First-principles data

## PrMg5Pt4 (Amm2)
r2SCAN results
remark: 4f moments left out
total magnetic moment per atom: 0.00 Bohr magnetons per atom

## orthorhombic Ge4 Lu3 Rh4 (Immm)
r2SCAN results
total magnetic moment per atom: 0.00 Bohr magnetons per atom

## KUNbO6 (Pbcm)
r2SCAN results
formation energy: -2.95 eV atom⁻¹

## trigonal N2 S1 Zr2 (P-3m1)
HSE06 results
mean atomic volume: 14.4 Å³ per atom
experiment: volume = 14.43 Å³/atom (diffraction)

## trigonal I1 Ir1 Se1 (P3m1)
r2SCAN+rVV10 results
computed direct band gap: 0.99 eV

## tetragonal Bi2 Ir1 Rh1 Ti2 (P-4m2), compare: mixture
PBE results
DFT-PBE atomic volume: 20.77 Å³ per atom
PBE formation energy: -0.472 eV atom⁻¹

## cotunnite-type SrH2 (Pnma)
r2SCAN results
formation energy: -0.66 eV atom⁻¹
experiment: formation enthalpy = -177 kJ/mol, or -0.6115 eV/atom

## orthorhombic Ba2 In1 La1 Se5 (Cmc21)
r2SCAN+rVV10 results
crystallographic density D_x: 5.52 g/cc
E_hull (compound itself excluded from the hull): -1 meV per atom
energy of cohesion: 4.71 eV atom⁻¹

## LaGeTe (P4/nmm)
PBE results
total magnetic moment per atom: 0.00 Bohr magnetons per atom

## monoclinic Ag1 P2 Se6 Sn1 (C2)
optB86b-vdW results
total magnetic moment per atom: 0.00 Bohr magnetons per atom

## Sr2MnGeO6 (Fm-3m)
r2SCAN results
crystallographic density D_x: 6.03 g/cc
E_hull (compound itself excluded from the hull): 63 meV per atom
energy of cohesion: 5.29 eV atom⁻¹

## hexagonal Gd1 Ni1 P1 (P63/mmc)
r2SCAN results
formation energy: -1.29 eV atom⁻¹

## rhombohedral Al1 Fe3 O6 (R3m)
r2SCAN results
largest local moment: 3.80 Bohr magnetons
magnetization: 0.57 T
energy gain of the FM state over the most stable alternative spin configuration: -219.6 meV per magnetic atom

## trigonal Li2 Mg6 N7 Sr4 (P3m1)
r2SCAN+rVV10 results
crystallographic density D_x: 3.52 g/cc
electronic density of states at the Fermi level N(E_F): 0.075 per eV per atom

## Bi4Se3S3 (Pmn21)
HSE06 results
computed direct band gap: 1.77 eV

## tetragonal Ag1 F16 Mo2 Zn1 (I4/m)
r2SCAN+U results
crystallographic density D_x: 3.04 g/cc
E_hull (compound itself excluded from the hull): 82 meV per atom
electronic density of states at the Fermi level N(E_F): 0.26 per eV per atom

## hexagonal Be2 Gd1 Sc1 Si2 (P-6m2)
r2SCAN results
largest local moment: 7.17 Bohr magnetons
magnetization: 0.90 T
abs((N_↑ − N_↓)/(N_↑ + N_↓)) at E_F: 8 %
energy gain of the FM state over the most stable alternative spin configuration: 24 meV per magnetic atom

## orthorhombic B6 La1 V2 (Immm)
r2SCAN results
mean atomic volume: 10.0 Å³ per atom

## trigonal ordered TaTe0.5Se1.5 (P3m1)
rev-vdW-DF2 results
crystallographic density D_x: 8.61 g/cc
E_hull (compound itself excluded from the hull): 26 meV per atom
electronic density of states at the Fermi level N(E_F): 1.05 per eV per atom

## ilmenite-type NaNbO3
the RPA on the volume (on PBEsol's orbitals) results
RPA atomic volume: 12.81 Å³ per atom
experiment: volume = 12.83 Å³/atom (diffraction)

## mackinawite (FeS) (P4/nmm), no spin
r2SCAN results
mean atomic volume: 16.6 Å³ per atom
experiment: FeS (P4/nmm): volume = 17.03 Å³/atom (298 K, diffraction)

## Rb2MnPdBr6 (P4/mbm)
r2SCAN+U+rVV10 results
largest local moment: 4.49 Bohr magnetons
magnetization: 0.00 T
energy gain of the FM state over the most stable alternative spin configuration: -53 meV per magnetic atom

## tetragonal Cs4 F4 Hg1 (I4/mmm)
r2SCAN+rVV10 results
mean atomic volume: 28.2 Å³ per atom

## tetragonal Al1 Na1 Te2 (I4/mcm)
HSE06 results
computed direct band gap: 2.06 eV

## NaNiF3 (Pnma), element: Na
r2SCAN results
computed electronic band gap of the fully Na-deintercalated structure: 0.00 eV

## PuB6 (Pm-3m)
r2SCAN results
formation energy: -0.51 eV atom⁻¹

## tetragonal H2 Mn1 (P41212)
r2SCAN results
formation energy: 0.00 eV atom⁻¹

## LiMn2O4 (Imma), element: Li
r2SCAN+U results
E_hull after complete Li extraction: 67 meV per atom

## hexagonal Ag1 As2 Ba2 Li1 (P-6m2)
DD-RSH-CAM with spin-orbit coupling results
computed VBM–CBM gap: 1.02 eV

## monoclinic Bi2 O9 Sr6 (P2)
r2SCAN results
total magnetic moment per atom: 0.00 Bohr magnetons per atom

## monoclinic H6 O1 Si2 (P21)
HSE06 results
computed direct band gap: 6.52 eV

## orthorhombic Br2 Cs1 In1 (Cmcm)
r2SCAN+rVV10 results
crystallographic density D_x: 4.67 g/cc
energy of cohesion: 2.96 eV atom⁻¹